TASK gives CaBiO2I(1 0 0) (space group I4mm, no. 107) (8.0 Å film) an ionization energy of 5.43 eV.

r2SCAN+D3(BJ) gives a neutral vacant Se site in NbMoS2Se2 (space group P-6m2, no. 187) (24-atom cell) (remark: doubtful: the cells may differ in a second way, such as a distortion that only some of them made, so their differences needn't come from the stated change) a density of states within about 0.4 eV of the Fermi level of 0.453 states/eV per atom.

PBEsol gives MgBePb2P4 (magnesium beryllium lead phosphide) (space group I-4, no. 82) an elastic constant C44 of 39.85 GPa, a highest zone-centre vibration of the computed cell of 558.5 cm⁻¹, a Poisson's ratio (Hill average) of 0.289, a longitudinal speed of sound in a polycrystal of 4.441 km/s, a transverse speed of sound in a polycrystal of 2.420 km/s and an elastic Debye temperature of 281.8 K.

r2SCAN gives antimony oxysulfide (space group Cmc21, no. 36) an energy of formation of -0.60 eV/atom.

HSE06+D3(BJ) gives a neutral vacant W site (site 1 of 3) in NbW3S3Se5 (space group Cm, no. 8) (24-atom cell) (remark: doubtful: the cell, or its vacuum, may be too small for this result) a density of states within about 0.4 eV of the Fermi level of 0.243 states/eV per atom.

r2SCAN predicts that Cd at the Cu position (site 2 of 2) in Rb2Cu2TiTe4 (rubidium copper titanium telluride) (space group C222, no. 21) (1 in 8) has a substitution energy of 0.45 eV.

HSE06 predicts that the (0001) surface of Rh4NiSi2 (space group R-3m) (13.1 Å film) (remark: doubtful) has a work function of 4.45 eV.

HSE06 predicts that a neutral Zn-on-Cd antisite (site 2 of 2) in MgCd2ZnS4 (space group I-4) (32-atom cell, from the pure elements) (remark: doubtful: it includes the strain energy of another functional's geometry) has a defect formation energy of -0.27 eV.

vdW-DF2 gives the (100) surface of NiCu2Al (space group I4/mmm) (5.3 Å film) a density of states within about 0.2 eV of the Fermi level of 0.427 states/eV per atom.

HSE06 predicts that Ca at the Ba position in BaSn2Ge2 (barium tin germanide) (space group I4/mmm, no. 139) (1 in 5) has a density of states within about 0.4 eV of the Fermi level of 0.339 states/eV per atom.

r2SCAN predicts that intermetallic La2Zn3InAl4 (space group P-4m2, no. 115) has a lattice constant a of 4.334 Å and a lattice constant c of 11.04 Å.

PET-OMAD-S (machine-learned potential) gives ZrNiGe (zirconium nickel germanide) (space group Pnma, no. 62) a volume of 15.2 Å³/atom.

r2SCAN+SOC gives Rh2AsSb (space group P21/c, no. 14) (remark: doubtful: it includes the strain energy of another functional's geometry) an energy of formation of -0.50 eV/atom.

r2SCAN predicts that Mo substituting for V in ZrNbV4 (space group F-43m) (1 in 16) has a substitution energy of -0.58 eV.

HSE06 gives In at the Ti position in karrooite (magnesium dititanate) (1 in 12) a theoretical widest gap near the Fermi level of 2.372 eV, a theoretical gap between filled and empty levels of 2.135 eV, a net spin moment of the cell of 1 μB and a largest spin moment on one atom of 0.696 μB. Measurements on undoped MgTi2O5 (Cmcm) find a band gap of 3.6 eV (298 K).

PBEsol gives intermetallic ZrRuPdGa(1 0 0) (space group I-4m2, no. 119) (6.3 Å film) a surface energy of 2.06 J/m2.

PBEsol predicts that intermetallic Fe8Co5Ni3 (space group P4mm, no. 99) has a density of states within about 0.4 eV of the Fermi level of 1.070 states/eV per atom, a spin polarisation near the Fermi level of -70.56 % and a largest spin moment on one atom of 2.764 μB.

HISS gives intermetallic Mg4AgCu(1 0 0) (space group I422, no. 97) (13.0 Å film) a theoretical band gap of 0.00 eV.

WC predicts that NbWMo2Si8 (space group I4/mmm) has a density of states within about 0.4 eV of the Fermi level of 0.237 states/eV per atom.

r2SCAN predicts that intermetallic Rh3In(1 0 0) (space group I4/mmm, no. 139) (3.9 Å film) has a work function of 4.68 eV.

PBEsol gives a slab model of the (110) surface of intermetallic TiRu (about 9 Å thick, with Ta for the outermost Ti) a theoretical band gap of 0.00 eV.

r2SCAN predicts that Sn at the As position in In2Ga2N3As (space group P3m1, no. 156) (1 in 4) (remark: doubtful) has a density of states within about 0.4 eV of the Fermi level of 0.108 states/eV per atom.

DD-RSH-CAM gives a neutral H vacancy (1-fold site) in K3MnH5 (space group I4/mcm) (36-atom cell) (remark: not the ground state) a theoretical widest gap near the Fermi level of 2.524 eV, a theoretical gap between filled and empty levels of 2.317 eV, a net spin moment of the cell of 19 μB and a largest spin moment on one atom of 3.955 μB.

HSE03 gives foordite tin niobate(0 0 1) (11.1 Å film) a theoretical band gap of 3.04 eV. Experimentally, bulk SnNb2O6 (C2/c) has an optical gap of 2.33 eV (roughly, with about 2.45 eV in most powders from a flux, at an unstated temperature, by diffuse reflectance).